First-principles data

With rVV10, we obtain for an isolated sheet of HfTaSe2Te2 [P2/m] (2 monolayers) a computed band gap of 0.0 eV.
Calculations on the (110) surface of Pd2Au2Ag3 [C2/m] (3.7 Å film) with DFT (LDA) yield a computed band gap of 0.0 eV.
With HSE12s, we obtain for Cu2GeTe3 [Imm2] a computed band gap of 0.0 eV.
Calculations on the (10-10) surface of AmCl3 [P63/m] (12.7 Å film) with hybrid DFT (HSE06) (remark: doubtful) yield a computed band gap of 2.8 eV.
With hybrid DFT (HSE06), we obtain for a (010) film of Ba3Cu2O5 (about 8 Å thick (on the ordered crystal's own axes), with Ca for the outermost Ba) a computed band gap of 1.1 eV.
Calculations on wurtzite BP with DFT (r2SCAN) yield a computed band gap of 1.2 eV. As measured, BP (F-43m) has a band gap of 2.0 eV (300 K).
Calculations on LiPrGe [P-62m] with MS0 yield a computed band gap of 0.0 eV.
Calculations on the Au3Ag2In (11-20) surface [P-6m2] (4.4 Å slab) with hybrid DFT (HSE06) yield a computed band gap of 0.0 eV.
Calculations on the ordered Sc0.5Ga0.5N (010) surface [Cm] (6.7 Å slab) with hybrid DFT (HSE06) yield a computed band gap of 2.7 eV.
With hybrid DFT (HSE06), we obtain for the Ni4Cu5 (100) surface [I4/mmm] (11.2 Å slab) a computed band gap of 0.0 eV.
With DFT (LDA), we obtain for Y6MoSb2 [P-62m] a computed band gap of 0.0 eV.
With HSE06+D3, we obtain for an isolated sheet of BiSbSe2Te [P2_1/m] (2 monolayers) a computed band gap of 1.2 eV. In experiments on bulk BiSbSe2Te (alloy, R-3m), the band gap is 0.16 eV (300 K, onset of infrared transmittance).
With DFT-PBEsol, we obtain for the (110) surface of ZnMoO4 [P2/c] (3.6 Å film) a computed band gap of 3.2 eV. In experiments on bulk ZnMoO4 (wolframite, P2/c), the band gap is 3.22 eV.
With HSE03, we obtain for the NiSn4 (100) surface [P4/nbm] (6.3 Å slab) a computed band gap of 0.0 eV.
With DFT-PBEsol, we obtain for a slab model of the (001) surface of Ti3SiC (about 12 Å thick, orientation given in the ordered crystal's axes, with hafnium in place of the outermost titanium) a computed band gap of 0.0 eV.
Calculations on SrCaRuGa [Pm] with HSE03 yield a computed band gap of 0.0 eV.